First-principles data

formula; symmetry; system; functional; remark; volume [Å3/atom]; experimental value
TaWAu8; Cmmm; -; DFT-PBEsol; -; 16.8; -
Mg3Cu2In; P4/mmm; -; DFT-PBEsol; -; 17.5; -
PbTe; P2_1/m; under an applied pressure of 1.5 GPa; DFT-r2SCAN; -; 33.7; PbTe (Fm-3m) at ambient pressure: volume 33.61 Å³/atom (298 K, diffraction)
Mo2RhAl9; P312; -; DFT-PBEsol; -; 14.9; -
CdZn3S3Se; P3m1; -; PET-OMAD-S (machine-learned potential); -; 21.3; -
Mg2Sc6N; Fm-3m; -; HISS; -; 21.2; -
Al2PSbO8; Cmmm; -; SevenNet-l3i5 (machine-learned potential); -; 9.3; -
Na2MnSnS4; I-4; -; PET-OMat-S (machine-learned potential); -; 26.1; -
Li3TaS4; P-43m; -; PET-MAD-S 1.6 (machine-learned potential); -; 27.9; -
ZnHgTi2O6; R3; uniaxially strained by +1.2% along [0001]; SCAN+rVV10; -; 11.2; -
Zn4SSe3; P3m1; -; Stillinger-Weber (force field); -; 22.1; -
BaYAgS3; Cmcm; -; DFT-r2SCAN; -; 24.4; -
PbCdSn2Se4; Pmmm; -; N12; -; 26.2; -
LaCuGe2; R-3m; -; PET-OMat-S (machine-learned potential); -; 20.6; -
Ca3GaO; Pm-3m; +1.6% equibiaxial strain in (001); HSEsol; doubtful: the k-mesh, or the interpolation on it, may be too coarse; 21.9; -
TiAu4Zn3; P4/mmm; -; N12; -; 15.9; -
Ag3Ga; Pm-3m; +1.6% equibiaxial strain in (111); DFT-PBEsol; -; 16.7; -
CaHgI2; R-3m; -; DFT-r2SCAN; -; 43.4; -
zinc-blende ZnS; F-43m; -; BLYP+D3(BJ); -; 19.5; volume 19.84 Å³/atom (diffraction)
B7N5As2; I-4m2; -; MACE-MPA-0 (machine-learned potential); doubtful: it relaxed to a cell whose proportions differ from the given one's by over 8%; 7.7; -
In3GaP3As; Amm2; +2% biaxial strain in the (001) plane; DFT (LDA); -; 24.6; -
Hf3GeO8; I-42m; -; CHGNet 0.3.0 (machine-learned potential); -; 11.0; -
Zn6S3Se2Te; P3m1; -; DFT-r2SCAN; -; 22.1; -
Ti2Ge3C5; R3m; -; PET-OMAD-S (machine-learned potential); -; 12.3; -
Ag2HgGeTeSSe2; P1; -; PET-OMAD-S (machine-learned potential); -; 26.1; -
Rb6OTe2; Fm-3m; -; MS0; -; 38.8; -
SrCaAu2Zn; Imm2; uniaxially strained by +2% along [001]; DFT-HSE06; -; 25.5; -
YZn3P3; P6_3/mmc; -; r2SCAN+rVV10; -; 19.1; -
TiNb2RuN2; Imm2; -; SevenNet-0 (machine-learned potential); -; 12.9; -
SnPb2CGe2; I-4m2; -; r2SCAN+rVV10; -; 25.9; -
Co3Zn; P-6m2; -; DFT-r2SCAN; -; 11.3; -
Cu4Ge2SeSTe4; Cm; -; HSE12s+SOC; -; 24.8; -